Computed values

Compound & Symmetry & System & experiment & Functional & Remark & Volume per atom [Å³/atom] \\
\hline
CuMnO2 & P-1 & +1% uniaxial strain along [100] & unstrained CuMnO2 (C2/m): volume = 11.38 Å³/atom (diffraction) & DFT-r2SCAN & - & 11.5 \\
ordered In$_{0.6}$Al$_{0.3}$Ga$_{0.1}$P & Pm & (100) in-plane biaxial strain of -4.5% & - & DFT-HSE06 & - & 22.1 \\
ordered Rb$_{0.5}$K$_{0.5}$CO & Cmcm & +1.5% strain applied along the [010] axis & - & DFT-HSE06 & - & 18.1 \\
C$_2$H$_8$N$_4$O$_3$ & P2$_1$/c & under an applied pressure of 1 GPa & C2H8N4O3 (P21/c) at ambient pressure: volume = 8.65 Å³/atom (293 K, diffraction) & r2SCAN+D3(BJ) & - & 7.9 \\
1T-SiTe$_2$ & - & - & - & DFT (LDA) & - & 26.7 \\
UPtGa$_5$ & P4/mmm & - & - & DFT-r2SCAN & not the ground state & 18.1 \\
Ti$_4$Al$_2$CN & P-31m & under an applied pressure of 20 GPa & - & DFT-r2SCAN & - & 12.1 \\
NbMo2Pt2Ge6 & Cm & - & - & PET-OMat-S (machine-learned potential) & - & 16.2 \\
TaTi & P4/nmm & (100) in-plane biaxial strain of +3% & - & SCAN & - & 17.7 \\
TiAgF$_6$ & P-1 & - & volume = 14.10 Å³/atom (diffraction) & LDA+U & - & 12.4 \\
C$_8$H$_{12}$O$_4$ & P-1 & under an applied pressure of 6 GPa & C8H12O4 (P-1) at ambient pressure: volume = 8.54 Å³/atom (298 K, diffraction) & HSE06+D3(BJ) & - & 6.6 \\
Eu$_2$Au$_4$AgSn$_3$ & P-4m2 & - & - & DFT-PBEsol & - & 23.3 \\
PdPt5 & C2/m & -2.25% uniaxial strain along [010] & - & CHGNet 0.3.0 (machine-learned potential) & - & 15.6 \\
GeSb$_2$Se$_2$Te$_2$ & R-3m & under an applied pressure of 2 GPa & - & MACE-MPA-0 (machine-learned potential) & - & 26.2 \\
LiCa2RuO6 & I4/m & - & - & DFT-PBEsol & - & 10.8 \\
CoGe$_2$ & P4$_2$/mnm & - & - & DFT-HSE06 & - & 16.2 \\